DFT results

Compound, Space group, Case, Theory, Remark, Result, experiment
ScIrCoGa, F-43m, -, SevenNet-0 (machine-learned potential), without LO-TO splitting, highest zone-center phonon 203 cm⁻¹, -
Sc2IrPd, P4/mmm, -, DFT-HSE06, "doubtful: differences from other cells or methods may come from unequal k-meshes, smearings or other settings; without LO-TO splitting", highest zone-center phonon 315 cm⁻¹, -
ordered In₀.₇₅Ga₀.₂₅P₀.₅Sb₀.₅, C2, -, GW (G₀W₀@r2SCAN), -, calculated band gap 0.83 eV, -
ZnAs, Pbca, -, HSE12s, -, calculated band gap 0.95 eV, band gap = 0.9 eV (diffuse reflectance)
Cd₆BeS₇, R3m, -, AM05, doubtful: it includes the strain energy of another functional's geometry, formation energy -0.57 eV per atom, -
Ir₂PtNi, I4̄m2, fixed Ir₂CoNi cell, DFT-r2SCAN, -, density of states within about 0.2 eV of the Fermi level 0.875 states/eV per atom; mean Fermi velocity 4.223 10⁵ m/s; spin polarisation near the Fermi level 2.23 %; largest spin moment on one atom 0.316 μB, -
TiSTe, P-6m2, at 3 GPa, r2SCAN+D3(BJ), -, density of states within about 0.2 eV of the Fermi level 0.674 states/eV per atom; spin polarisation near the Fermi level 26.65 %; largest spin moment on one atom 0.138 μB, -
ordered In₀.₅Ga₀.₅S, P2₁/m, -, DFT (LDA), -, electron effective mass 0.33 electron masses, -
ordered CdS₀.₆Se₀.₄, I4̄m2, under uniaxial strain of +2% in the [001] direction, DFT-HSE06, -, lowest optical phonon at the zone centre (negative if imaginary) 38.53 cm⁻¹, -
ordered GaP₀.₅Sb₀.₅, R3m, under uniaxial strain of +1.2% in the [0001] direction, BEEF-vdW, -, volume 25.9 Å³ per atom, -
kotulskite (palladium monotelluride), -, under uniaxial strain of -2.25% in the [0001] direction, v2-sregTM, -, density of states within about 0.2 eV of the Fermi level 0.524 states/eV per atom; mean Fermi velocity 5.711 10⁵ m/s, -
FeCoB, Ima2, -, DFT-r2SCAN, -, magnetic moment 1.23 μB per atom, -
LuNbO₄ (lutetium orthoniobate), Cmc2₁, -, DFT-r2SCAN, -, mean electronic relative permittivity 4.712; long-wavelength refractive index (mean over directions) 2.171, -
BeSn4SSe4, R3m, on the lattice of BeZn4SSe4, PET-OMat-S (machine-learned potential), -, lowest optical phonon at the zone centre (negative if imaginary) -65.45 cm⁻¹, -
Mn₃FeAl₄, P4/mmm, +3% (110) biaxial strain, HSE03, doubtful: it relaxed to a cell whose proportions differ from the given one's by over 8%, calculated band gap 0.00 eV, -
Pd2GaAl2, P-3m1, -, DFT-PBEsol, -, phonon-limited resistivity at 300 K 7.7 μΩ cm, -
Sr₆Bi₃IBr₂, C2/m, +4.5% (001) biaxial strain, optB88-vdW, -, volume 41.0 Å³ per atom, -
Sc₅GaN₆, Pmmm, -, DFT-r2SCAN, -, formation energy -1.83 eV per atom, -
Sc₂Fe₂Al, Immm, -, MACE-MPA-0 (machine-learned potential), -, bulk modulus 91 GPa, -
wurtzite boron monoarsenide, P6₃mc, +1% (101̄0) biaxial strain, DFT-r2SCAN, -, calculated band gap 1.19 eV, "unstrained BAs (cubic (zinc blende), F-43m): band gap = 1.82 eV (single crystal, 300 K, UV-visible absorption)"
MgHg4SeTe4, Imm2, at 2 GPa, PET-OMAD-S (machine-learned potential), -, volume 31.5 Å³ per atom, -
Ga5Al2SbAs6, R3m, -, TM, doubtful: the gap is so narrow that the bands may be crossed or inverted, calculated smallest direct gap 0.043 eV, -
C15 NbCr2, Fd-3m, +1% biaxial strain in the (001) plane, MACE-MPA-0 (machine-learned potential), -, "energy relative to the unstrained cell 2.166 meV/atom; mean in-plane stress, positive in tension 2.458 GPa", -
Sr2As, I4/mmm, -, r2SCAN+D4, -, volume 32.5 Å³ per atom, -
RbKAuAs, P2₁/m, -0.75% (010) biaxial strain, DSH, -, calculated smallest direct gap 2.042 eV, -
ordered Si₀.₅Ge₀.₅SSe, P2₁, -, r2SCAN+D3(BJ), -, electron effective mass 0.91 electron masses, -
BaCaNi, P21/m, -, DFT (LDA), -, volume 31.0 Å³ per atom, -
cubic perovskite cesium metatantalate, -, -, r2SCAN+D3(BJ)-ATM, -, mean electronic relative permittivity 5.688; long-wavelength refractive index (mean over directions) 2.385; birefringence (extraordinary less ordinary index) 0.000, -
CsAlSi, P6₃/mmc, -, DFT-PBEsol, -, lowest optical phonon at the zone centre (negative if imaginary) 38.72 cm⁻¹, -
4H-germanium, -, under uniaxial strain of -1.6% in the [112̄0] direction, GFN1-xTB (tight binding), -, "energy relative to the unstrained cell 1.811 meV/atom; uniaxial stress, positive in tension -1.516 GPa", -
RbKCdTe₂, I4̄m2, -, DFT-HSE06, -, volume 40.0 Å³ per atom, -
HfSc3Ta4Ga4, I4mm, -1.5% uniaxial strain along [100], DFT-r2SCAN, -, lattice constant c 14.96 Å; density 9.598 g/cm³; mean distance to the nearest neighbour 2.771 Å; shortest distance from Sc to its first shell of neighbours 2.791 Å; longest distance from Sc to its first shell of neighbours 2.899 Å; mean transverse strain 0.232 %, -